LaCuAsCl (No. 160) was studied in revPBE, where its formation enthalpy equals -0.86 eV per atom. hafnium tantalum titanium oxide (Hf₂TaTiO₈) (No. 115) was studied in PBE, where its maximum local spin moment equals 0.497 μ_B. Cs2Zn3N2S (P6/mmm) was studied in SevenNet-l3i5 (machine-learned potential), where its formation enthalpy equals -0.11 eV per atom. tungsten molybdenum silicide (W₂MoSi₆) (No. 12) (uniaxial strain ∥ [001]: -1.2%) was studied in PBE, where its electronic density of states near the Fermi level (within about 0.2 eV) equals 0.093 states/eV per atom, its strain energy per atom equals 2.426 meV per atom and its σ (uniaxial, tension positive) equals -4.500 GPa. Na2CdSe2O6 (R-3m) was studied in LDA, where its formation enthalpy equals -1.44 eV per atom. Within PBEsol, ordered In₀.₅Al₀.₅P (No. 115) (uniaxial strain ∥ [001]: +1.6%) is found to have an average volume per atom of 22.9 Å³ per atom. 2H-zinc monosulfide ((0001) in-plane biaxial strain of +1%) was studied in PET-MAD-S 1.6 (machine-learned potential), where its lowest zone-center optical phonon frequency (negative if imaginary) equals 69.62 cm^-1. t-hafnium(IV) oxide (at p = 15 GPa) was studied in PBE (remark: without LO-TO splitting), where its highest-frequency Γ mode without LO–TO splitting equals 705 cm^-1. Experiment gives HfO2 (P21/c) at ambient pressure a highest zone-centre phonon of 773 cm⁻¹ (Raman scattering). the Ru-Rh compound RuRh (No. 5) (at p = 12 GPa) was studied in PBEsol, where its average volume per atom equals 13.0 Å³ per atom. HfVCo2Si2 (Pmc21) was studied in SevenNet-0 (machine-learned potential), where its formation enthalpy equals -0.75 eV per atom. Within MACE-MPA-0+D3(BJ) (machine-learned potential), HfTiSn2S8 (C2/m) is found to have an average volume per atom of 21.9 Å³ per atom. the Fe-Co-Pt-Ni compound FeCoPt₃Ni₃ (No. 25) was studied in PBE, where its D_calc equals 13.97 g cm⁻³, its mean nearest-neighbour (NN) spacing equals 2.605 Å, its unit cell dimension a equals 3.779 Å, its b-axis lattice constant equals 3.782 Å, its lattice parameter c equals 7.286 Å and its ⟨dNN⟩ (Fe site, 12-fold coordination) equals 2.644 Å. CsCl-type nickel monoaluminide was studied in PBE, where its bulk modulus B0 equals 160 GPa. Experiment gives it a bulk modulus of 166 GPa. fluorite-type barium difluoride was studied in SevenNet-0 (machine-learned potential), where its formation enthalpy equals -3.88 eV per atom. Measurements on BaF2 (Fm-3m) find a formation enthalpy of -1200 kJ/mol, or -4.146 eV/atom (298 K). Within HSE06@PBE, ordered Sn₀.₂₅Si₀.₇₅O₂ (No. 42) (with the lattice vectors of GeSi₃O₈) is found to have a calculated E_gap of 5.23 eV. Within PBEsol, cobalt boride (Co₄B₃) (No. 15) (uniaxial strain ∥ [010]: +3%) is found to have a unit cell dimension a of 6.185 Å, a b-axis lattice constant of 4.990 Å, a lattice parameter c of 7.454 Å, a D_calc of 7.850 g cm⁻³, a mean nearest-neighbour (NN) spacing of 1.949 Å and a smallest first-neighbour distance of boron of 1.871 Å.